compound	space group	case	measured	theory	remark	cell volume per atom [Å³/atom]
LiCuGa$_2$Te$_4$	I$\bar{4}$2m	-	-	DFT-PBEsol	-	28
NpPd$_2$Si$_2$	I4/mmm	-	-	MACE-MPA-0 (machine-learned potential)	not the ground state	17
Cr$_3$AgSe$_8$	C2/m	spin-restricted	-	DFT-PBEsol	-	22
KBaAs	P$\bar{6}$2m	-	-	DFT-r2SCAN	-	35
Nb$_5$C$_4$N	R$\bar{3}$m	at 10 GPa	-	DFT-r2SCAN	-	11
NiAgCuAl$_5$	P3m1	-	-	DFT-PBEsol	-	15
Al3Ga2N5	I-4m2	-	-	optPBE-vdW	-	11
Ti2NbMo3	R-3m	-	-	DFT-HSE06	-	17
D022 NbPd$_3$	-	at 4 GPa	NbPd3 (I4/mmm) at ambient pressure: volume = 14.90 Å³/atom (diffraction)	PET-MAD-S 1.6 (machine-learned potential)	-	15
YCoAlGa	Cmc21	-	-	DFT-r2SCAN	-	17
Hf$_4$Mn$_2$Ir$_4$NiPtAl$_4$	I$\bar{4}$2m	-	-	MACE-MPA-0 (machine-learned potential)	-	15
C$_5$H$_4$N$_2$O$_3$Te$_2$	P$\bar{1}$	-	-	DFT (LDA)	-	13